| crystal | space group | case | lab value | method | theoretical band gap [eV] |
|---|---|---|---|---|---|
| monoclinic WSSe | Pm | two-dimensional (2D) nanosheet, 2 layers | WSSe (P3m1): optical gap = 1.9 eV (film, 1 layer, 0 K, photoluminescence) | GLLB-SC | 1.9 |
| monoclinic TiGeO4 | C2/m | - | - | DFT-HSE06 | 4.5 |